{"compound": "Ge5HfN8", "space_group": "I-4", "system": "In dopant on a Ge site (site 2 of 2), site fraction 1/10", "method": "PBEsol", "remark": "doubtful", "total magnetic moment per cell [μB]": 0.996}
{"compound": "MgZnGe2O6", "space_group": "C2/c", "method": "PBE", "average electron effective mass [mₑ]": 0.31}
{"compound": "monoclinic cobalt monogermanide", "method": "PBEsol", "shortest interatomic distance [angstrom]": 2.348}
{"compound": "CdI2-type GeI2", "space_group": "P-3m1", "system": "sheet, 1 layer", "method": "PBE", "remark": "doubtful", "direction-averaged hole mass m_h (harmonic mean) [mₑ]": 0.836}
{"compound": "Pd5Ni", "space_group": "P-3m1", "method": "r2SCAN", "density of states N(E) averaged over approximately E_F ± 0.4 eV [states/eV per atom]": 1.029, "spin polarization near the Fermi level [%]": -42.19, "largest atomic spin magnetic moment [μB]": 1.154}
{"compound": "praseodymium oxyselenide(11-20) slab", "space_group": "P-3m1", "system": "t_film = 3.9 Å", "method": "PBEsol", "work function [eV]": 2.93}
{"compound": "CsKAgSbCl6", "space_group": "F-43m", "method": "PBE", "remark": "doubtful: the cell and its end members may not have kept one structure", "ΔH_mix relative to Cs2AgSbCl6 (Fm-3m) and K2AgSbCl6 (Fm-3m) [meV atom⁻¹]": 0.886}
{"compound": "mercury telluride(110) slab", "space_group": "F-43m", "system": "t_film = 13.8 Å", "method": "PBEsol", "surface energy γ [J m⁻²]": 0.19}
{"compound": "HZO", "space_group": "Pc", "method": "PBE", "theoretical density [g cm⁻³]": 7.794, "cell length a [angstrom]": 5.166, "lattice parameter b [angstrom]": 5.217, "cell length c [angstrom]": 5.352, "β angle of the conventional unit cell [degrees]": 99.66, "average distance from Hf to its 7 nearest neighbors [angstrom]": 2.156}
{"compound": "Al2TeSe", "system": "isolated sheet", "method": "PBEsol", "remark": "doubtful", "ionisation energy [eV]": 5.20}
{"compound": "Sn4GeSeTe4", "space_group": "R3m", "method": "PBE", "cell length a [angstrom]": 4.406, "cell length c [angstrom]": 55.50, "theoretical density [g cm⁻³]": 6.068, "mean nearest-neighbour (NN) spacing [angstrom]": 3.002, "shortest interatomic distance [angstrom]": 2.912}
{"compound": "tin disulfide", "system": "As dopant on a S site in a sheet, site fraction 1/24", "method": "PBE+D3(BJ)", "remark": "doubtful: it includes the strain energy of another functional's geometry", "ΔE_sub [eV]": 2.27}
{"compound": "LiOH", "space_group": "P4/nmm", "system": "sheet, 1 layer", "method": "LDA", "cleavage energy E_cl [J m⁻²]": 0.34}
{"compound": "Cr2Tl", "space_group": "I4/mmm", "system": "neutral Tl-on-Cr antisite, Tl-rich case, periodic cell with 27 atoms", "method": "AM05", "remark": "doubtful: it includes the strain energy of another functional's geometry", "ΔE_f [eV]": 3.28}
{"compound": "WMoO6", "system": "Ta dopant on a W site in a sheet, site fraction 1/4", "method": "PBEsol", "cell length a [angstrom]": 3.737, "lattice parameter b [angstrom]": 3.769, "geometric thickness (center to center of the outermost atoms) [angstrom]": 6.413, "average bond length at the dopant site (5 nearest neighbors) [angstrom]": 1.932, "relative change in area per atom [%]": 0.784}
{"compound": "In4AlAs2Sb3(11-20) slab", "space_group": "R3m", "system": "t_film = 4.5 Å", "method": "r2SCAN", "surface energy γ [J m⁻²]": 0.41}
{"compound": "niobium(110) slab", "system": "t_film = 6.9 Å", "method": "LDA", "work function [eV]": 4.85, "lab value": "work function 4.63 eV ((110) face)"}
{"compound": "4H-silicon carbide(10-10) slab", "space_group": "P63mc", "system": "8.0-Å-thick slab passivated with hydrogen", "method": "PBE", "slab thickness between the outermost non-H nuclei [angstrom]": 7.135, "shortest distance between non-H atoms [angstrom]": 1.887}
{"compound": "TaNbC2", "space_group": "P-6m2", "method": "PBE", "single-crystal elastic constant C33 [GPa]": 597.1, "single-crystal elastic constant C44 [GPa]": 83.82}
{"compound": "R8 silicon(11-20) slab", "space_group": "R-3", "system": "16.4-Å-thick slab passivated with hydrogen", "method": "LDA", "calculated smallest valence-to-conduction band gap at the same k-point [eV]": 0.263, "lab value": "bulk Si (phase not stated): smallest direct gap 3.4 eV (4.2 K, at Γ point)"}
{"compound": "ScInGa2O6", "space_group": "P-3m1", "method": "PBEsol", "static dielectric constant κ": 18.0}
{"compound": "rock-salt CaTe", "space_group": "Fm-3m", "system": "(001) surface, 9.4 Å film", "method": "HSE06", "calculated electronic band gap [eV]": 2.61, "lab value": "bulk CaTe (Fm-3m): optical gap 4.1 eV"}
{"compound": "vanadium dioxide(R)", "system": "(100) surface, t_film = 4.6 Å", "method": "PBE", "net spin moment [μB per atom]": 0.33}
{"compound": "Ni2GeSi", "space_group": "P21", "system": "(100) surface, 9.2 Å film", "method": "PBEsol", "work function [eV]": 4.68}
{"compound": "magnesium metasilicate", "space_group": "C2/m", "method": "SevenNet-l3i5 (machine-learned potential)", "modulus of rigidity (Hill average) [GPa]": 52.20, "modulus of elasticity (Hill average) [GPa]": 140.3, "lab value": "MgSiO3 (bridgmanite, Pnma): shear modulus 184.2 GPa; MgSiO3 (phase not stated): Young's modulus 90 GPa (ceramic)"}
{"compound": "TaNbN", "space_group": "P31m", "system": "neutral missing N atom (site 1 of 2), 27-atom supercell, elemental reference states", "method": "PBE", "ΔE_f [eV]": 3.23}
{"compound": "chalcopyrite copper gallium diselenide(110) slab", "system": "t_film = 5.9 Å", "method": "SevenNet-l3i5 (machine-learned potential)", "surface energy γ [J m⁻²]": 0.32}
{"compound": "simple cubic Ge", "space_group": "Pm-3m", "system": "(001) surface, 10.8 Å film", "method": "LDA", "surface energy γ [J m⁻²]": 0.58, "lab value": "Ge (Fd-3m): surface energy 1.06 J/m² ({111} implied)"}
{"compound": "PdAu", "space_group": "P-6m2", "method": "PBE", "calculated electronic band gap [eV]": 0.00}
{"compound": "ZrSnS2Te2", "system": "isolated sheet", "method": "PW91", "density of states N(E) averaged over approximately E_F ± 0.4 eV [states/eV per atom]": 0.297}
{"compound": "RuAl2(100) slab", "space_group": "I4/mmm", "system": "t_film = 6.3 Å", "method": "PBEsol", "remark": "doubtful: it includes the strain energy of another functional's geometry", "surface energy γ [J m⁻²]": 2.64}
{"compound": "cubic barium stannate", "space_group": "Pm-3m", "method": "LDA", "ω_max(Γ) of the simulation cell [cm^-1]": 760.4}